Calculated properties

Ba2ScO4 (I4/mmm)
functional: r²SCAN
largest site-resolved magnetic moment: 0.29 μB
magnetization: 0.10 T
Fermi-level spin polarization magnitude: 100 %
energy by which FM order is favored over the best competing order: 5 meV per magnetic atom

La2NiSb (Pnma)
functional: r²SCAN+rVV10
largest site-resolved magnetic moment: 0.06 μB
magnetization: 0.00 T
Fermi-level spin polarization magnitude: 0.00 %

Sr5Hg3 (I4/mcm)
functional: r²SCAN
largest site-resolved magnetic moment: 0.23 μB
magnetization: 0.00 T
Fermi-level spin polarization magnitude: 0.00 %
energy by which FM order is favored over the best competing order: -13 meV per magnetic atom

Ni12SiAs3 (P4/mmm)
functional: r²SCAN
remark: the magnetic order is undecided
largest site-resolved magnetic moment: 0.20 μB
magnetization: 0.06 T
Fermi-level spin polarization magnitude: 17 %
energy by which FM order is favored over the best competing order: 0.0 meV per magnetic atom

Ca24Ru5VO36 (P-3)
functional: r²SCAN
remark: the magnetic order is undecided
largest site-resolved magnetic moment: 1.14 μB
magnetization: 0.04 T
energy by which FM order is favored over the best competing order: -9 meV per magnetic atom

Hg3Cd8ZrSe12 (P1)
functional: r²SCAN+rVV10
remark: the magnetic order is undecided
largest site-resolved magnetic moment: 0.59 μB
magnetization: 0.02 T
Fermi-level spin polarization magnitude: 68 %
energy by which FM order is favored over the best competing order: 0.0 meV per magnetic atom

MnNbSe5 (P21/m)
functional: r²SCAN+rVV10
remark: the magnetic order is undecided
largest site-resolved magnetic moment: 3.64 μB
magnetization: 0.28 T
Fermi-level spin polarization magnitude: 61 %
energy by which FM order is favored over the best competing order: 0.0 meV per magnetic atom

Fe2P5O16 (P2/c)
functional: r²SCAN
largest site-resolved magnetic moment: 3.69 μB
magnetization: 0.00 T
Fermi-level spin polarization magnitude: 0.00 %
energy by which FM order is favored over the best competing order: -5 meV per magnetic atom

Ca2CrNbO6 (P21/c)
functional: PBEsol
largest site-resolved magnetic moment: 2.18 μB
magnetization: 0.00 T
energy by which FM order is favored over the best competing order: -48 meV per magnetic atom

HfMn6GaSn5 (P-6m2)
functional: r²SCAN
largest site-resolved magnetic moment: 3.49 μB
magnetization: 0.00 T
Fermi-level spin polarization magnitude: 0.00 %
energy by which FM order is favored over the best competing order: -22 meV per magnetic atom

Sc7V8TcO32 (C2)
functional: r²SCAN
largest site-resolved magnetic moment: 1.72 μB
magnetization: 0.00 T
energy by which FM order is favored over the best competing order: -1 meV per magnetic atom

NdMn2Si2 (I4/mmm)
functional: r²SCAN
remark: 4f moments left out
largest site-resolved magnetic moment: 3.44 μB
magnetization: 0.00 T
Fermi-level spin polarization magnitude: 0.00 %
energy by which FM order is favored over the best competing order: -84 meV per magnetic atom
experiment: ordered moment 2.83 μB (for Nd, 1.6 K, neutron diffraction), saturation moment per atom 1.03 μB (ThCr2Si2 type, powder, 4.2 K, at 20 kOe, Faraday method)

(NO2)8Rh(AsF6)7F6 (P-1)
functional: r²SCAN+rVV10
remark: the magnetic order is undecided
largest site-resolved magnetic moment: 0.99 μB
magnetization: 0.02 T
energy by which FM order is favored over the best competing order: 0.0 meV per magnetic atom

Sc2S (P-3m1)
functional: r²SCAN+rVV10
largest site-resolved magnetic moment: 0.27 μB
magnetization: 0.00 T
Fermi-level spin polarization magnitude: 0.00 %
energy by which FM order is favored over the best competing order: -15 meV per magnetic atom

Zr2Ti2Co2Ga5 (P2/m)
functional: r²SCAN
largest site-resolved magnetic moment: 0.87 μB
magnetization: 0.00 T
Fermi-level spin polarization magnitude: 0.00 %
energy by which FM order is favored over the best competing order: -19 meV per magnetic atom

Ca2Co3O8 (C2/m)
functional: r²SCAN
remark: the magnetic order is undecided
largest site-resolved magnetic moment: 0.71 μB
magnetization: 0.24 T

Ba24MnSn7O40 (I-4)
functional: r²SCAN
remark: the magnetic order is undecided
largest site-resolved magnetic moment: 2.26 μB
magnetization: 0.03 T
energy by which FM order is favored over the best competing order: 0.0 meV per magnetic atom

UReB3 (P63/mmc)
functional: r²SCAN
remark: the magnetic order is undecided
largest site-resolved magnetic moment: 0.53 μB
magnetization: 0.00 T
Fermi-level spin polarization magnitude: 0.00 %
energy by which FM order is favored over the best competing order: -1 meV per magnetic atom

Li17RhTa18O36 (P-3m1)
functional: r²SCAN
remark: the magnetic order is undecided
largest site-resolved magnetic moment: 1.48 μB
magnetization: 0.03 T
energy by which FM order is favored over the best competing order: -1 meV per magnetic atom

Pr2Zn2I (P63/mmc)
functional: r²SCAN+rVV10
remark: 4f moments left out
largest site-resolved magnetic moment: 0.16 μB
magnetization: 0.00 T
Fermi-level spin polarization magnitude: 0.00 %
energy by which FM order is favored over the best competing order: -6 meV per magnetic atom

CrCu63 (Fm-3m)
functional: revTPSS
remark: the magnetic order is undecided
largest site-resolved magnetic moment: 3.01 μB
magnetization: 0.07 T
Fermi-level spin polarization magnitude: 6 %

LiNiFeO4 (C2/c)
functional: r²SCAN+U
largest site-resolved magnetic moment: 3.25 μB
magnetization: 0.00 T
energy by which FM order is favored over the best competing order: -56 meV per magnetic atom

Ti3Co2 (P4/mmm)
functional: r²SCAN
remark: the magnetic order is undecided
largest site-resolved magnetic moment: 1.40 μB
magnetization: 0.27 T
Fermi-level spin polarization magnitude: 48 %
energy by which FM order is favored over the best competing order: 0.0 meV per magnetic atom

Ti5CO2N2 (R-3m)
functional: r²SCAN
largest site-resolved magnetic moment: 0.85 μB
magnetization: 0.00 T
Fermi-level spin polarization magnitude: 0.00 %
energy by which FM order is favored over the best competing order: -46 meV per magnetic atom